wurtzite GaP (P63mc), +2.4% biaxial strain in the (10-10) plane
functional: TASK
calculated smallest direct gap: 2.209 eV
observed: GaP (P63mc): band gap = 2.19 eV (nanostructure, film, 10 K, photoluminescence excitation)

Zn2SnSiAs4 (I-42m), at a pressure of 0.5 GPa
functional: r2SCAN+SOC
calculated smallest direct gap: 0.344 eV

Na2CdSTe (P3m1)
functional: DD-r2SCANH
calculated smallest direct gap: 2.832 eV

LiLa2CuO2Se2 (P-4m2)
functional: AM05
calculated smallest direct gap: 1.840 eV